Crystal, Space group, System, experimental value, Theory, Remark, Result
Co2Ni3, "C2/m, monoclinic", -, "Co0.4Ni0.6 (alloy, Fm-3m): density 9 g/cm³ (film, electrodeposited)", GGA-PBEsol, -, lattice parameter a 7.707 Å; lattice parameter b 3.463 Å; lattice constant c 5.444 Å; ρ 9.396 g/cm³; average nearest-neighbor distance 2.430 Å; conventional unit cell angle β 134.4 °
Mg6Te5Se, "C2/m, monoclinic", -3.6% axial strain in the [010] direction, -, HSE, -, lattice parameter a 7.225 Å; lattice parameter b 11.97 Å; lattice constant c 7.218 Å; ρ 4.865 g/cm³; average nearest-neighbor distance 2.828 Å; shortest Mg nearest-neighbour distance 2.768 Å
Mo4Cu3O12, "Im-3, cubic", -, -, r²SCAN, -, lattice parameter a 7.441 Å; ρ 6.179 g/cm³; average nearest-neighbor distance 1.969 Å
Kr, "Im-3m, cubic", -, "Kr (solid, Fm-3m): density 2.801 g/cm³ (solid at melting point)", HSE06+D3, -, lattice parameter a 4.807 Å; ρ 2.505 g/cm³; average nearest-neighbor distance 4.163 Å; shortest Kr nearest-neighbour distance 4.163 Å; maximum distance from Kr to its first-shell neighbors 4.163 Å
Sr2Ti2Sb2OF2, "I4/mmm, tetragonal", +1.5% (001) biaxial strain, unstrained Sr2Ti2Sb2OF2 (I4/mmm): a = 4.109 Å, r²SCAN, -, lattice parameter a 4.160 Å; lattice constant c 20.72 Å; ρ 5.264 g/cm³; average nearest-neighbor distance 2.440 Å; shortest Sr nearest-neighbour distance 2.490 Å; maximum distance from Sr to its first-shell neighbors 2.490 Å
MgZnCo4S8, F-43m, -2% biaxial strain in the (111) plane, -, HSE, -, lattice parameter a 9.577 Å; ρ 4.404 g/cm³; average nearest-neighbor distance 2.257 Å; shortest S nearest-neighbour distance 2.227 Å; maximum distance from S to its first-shell neighbors 2.364 Å; out-of-plane strain normal to (111) 1.366 %
CrSn2O6, "P4_2/mnm, tetragonal", -2.4% axial strain in the [110] direction, -, r²SCAN, -, lattice parameter a 4.583 Å; lattice constant c 9.488 Å; ρ 6.424 g/cm³; average nearest-neighbor distance 1.938 Å; shortest O nearest-neighbour distance 1.869 Å; maximum distance from O to its first-shell neighbors 2.100 Å
LaAg5Se4, "C2/m, monoclinic", -1.6% (100) biaxial strain, -, r²SCAN, -, lattice parameter a 8.809 Å; lattice parameter b 14.16 Å; lattice constant c 4.330 Å; ρ 6.823 g/cm³; average nearest-neighbor distance 2.693 Å; shortest La nearest-neighbour distance 3.024 Å
Cs2PdTe2, Immm, -, -, GGA-PBEsol, -, lattice parameter a 4.069 Å; lattice parameter b 8.194 Å; lattice constant c 11.14 Å; ρ 5.610 g/cm³; average nearest-neighbor distance 3.103 Å
Ca2SnO4, "Pbam, orthorhombic", -, "a = 5.754, b = 9.702, c = 3.266 Å (diffraction, on the paper's own axes)", HSE, -, lattice parameter a 5.746 Å; lattice parameter b 9.757 Å; lattice constant c 3.266 Å; ρ 4.767 g/cm³; average nearest-neighbor distance 2.153 Å; shortest Ca nearest-neighbour distance 2.356 Å
BaAg2MnS4, "I222, orthorhombic", -, -, GGA-PBEsol, -, lattice parameter a 6.086 Å; lattice parameter b 7.119 Å; lattice constant c 7.955 Å; ρ 5.167 g/cm³; average nearest-neighbor distance 2.380 Å
MnNi5Ga6, "Immm, orthorhombic", -1% (001) biaxial strain, -, GGA-PBEsol, not the ground state, lattice parameter a 3.960 Å; lattice parameter b 5.875 Å; lattice constant c 12.22 Å; ρ 8.954 g/cm³; average nearest-neighbor distance 2.460 Å; shortest Ga nearest-neighbour distance 2.445 Å
MgBi2O6, P42/mnm, -, "a = 4.826, c = 9.719 Å (trirutile, X-ray diffraction)", r²SCAN, -, lattice parameter a 4.846 Å; lattice constant c 9.778 Å; ρ 7.786 g/cm³; average nearest-neighbor distance 2.085 Å
Zr2Ti3Ge4, "P2_1/c, monoclinic", at 4 GPa, -, r²SCAN, -, lattice parameter a 6.886 Å; lattice parameter b 6.873 Å; lattice constant c 6.718 Å; ρ 6.845 g/cm³; average nearest-neighbor distance 2.577 Å; shortest Ti nearest-neighbour distance 2.518 Å
Hg5ZnSe5Te, P3, +2% biaxial strain in the (0001) plane, -, r²SCAN, -, lattice parameter a 7.690 Å; lattice constant c 7.036 Å; ρ 7.332 g/cm³; average nearest-neighbor distance 2.628 Å; shortest Zn nearest-neighbour distance 2.489 Å; maximum distance from Zn to its first-shell neighbors 2.510 Å
EuCu2Si2, "I4/mmm, tetragonal", -, "a = 4.055, c = 9.918 Å (ThCr2Si2 type, powder, 300 K, X-ray diffraction)", GGA-PBEsol, -, lattice parameter a 4.024 Å; lattice constant c 9.828 Å; ρ 6.996 g/cm³; average nearest-neighbor distance 2.517 Å; shortest Cu nearest-neighbour distance 2.380 Å; maximum distance from Cu to its first-shell neighbors 2.380 Å
Ga6As3P2Sb, Cm, +3% uniaxial strain along [001], -, r²SCAN, -, lattice parameter a 6.967 Å; lattice parameter b 11.94 Å; lattice constant c 7.217 Å; ρ 4.879 g/cm³; average nearest-neighbor distance 2.438 Å; shortest As nearest-neighbour distance 2.380 Å
Sr2CuF6, "Cmce, orthorhombic", -, "a = 16.446, b = 5.708, c = 5.708 Å (diffraction, on the paper's own axes); Sr2CuF6 (P-4b2): density 4.29 g/cm³ (powder, direct density measurement)", r²SCAN, -, lattice parameter a 16.43 Å; lattice parameter b 5.721 Å; lattice constant c 5.718 Å; ρ 4.359 g/cm³; average nearest-neighbor distance 2.149 Å; shortest Cu nearest-neighbour distance 1.893 Å
Pt2AgNiSi4, "Pm, monoclinic", +1.5% (001) biaxial strain, -, r²SCAN, -, lattice parameter a 5.595 Å; lattice parameter b 3.604 Å; lattice constant c 5.940 Å; ρ 9.277 g/cm³; average nearest-neighbor distance 2.388 Å; shortest Ni nearest-neighbour distance 2.357 Å
bcc V, -, +0.75% axial strain in the [111] direction, "unstrained V (bcc, Im-3m): a = 3.03 Å, density 6110 kg/m³ (292 K)", r²SCAN, -, lattice parameter a 2.984 Å; ρ 6.368 g/cm³; average nearest-neighbor distance 2.578 Å; shortest V nearest-neighbour distance 2.578 Å; maximum distance from V to its first-shell neighbors 2.603 Å; average strain perpendicular to the loading direction -0.344 %
TaW4S9Te, "R3m, rhombohedral", -, -, r²SCAN+D3(BJ), -, lattice parameter a 3.235 Å; lattice constant c 93.29 Å; ρ 7.851 g/cm³; average nearest-neighbor distance 2.440 Å
W6Mo3Cr3C7N5, P1, +1% biaxial strain in the (001) plane, -, r²SCAN, -, lattice parameter a 4.974 Å; lattice parameter b 4.974 Å; lattice constant c 11.10 Å; ρ 11.87 g/cm³; average nearest-neighbor distance 2.122 Å; shortest W nearest-neighbour distance 2.140 Å
NiPd3Au3Al, "C2/c, monoclinic", -, -, r²SCAN, -, lattice parameter a 5.738 Å; lattice parameter b 14.84 Å; lattice constant c 5.711 Å; ρ 13.61 g/cm³; average nearest-neighbor distance 2.681 Å; conventional unit cell angle β 91.61 °
GdMn2Si2, "I4/mmm, tetragonal", +0.8% (001) biaxial strain, "unstrained GdMn2Si2 (ThCr2Si2 type, I4/mmm): a = 3.951, c = 10.479 Å (powder, X-ray diffraction)", GGA-PBEsol, -, lattice parameter a 3.889 Å; lattice constant c 10.19 Å; ρ 6.967 g/cm³; average nearest-neighbor distance 2.477 Å; shortest Si nearest-neighbour distance 2.342 Å; maximum distance from Si to its first-shell neighbors 2.485 Å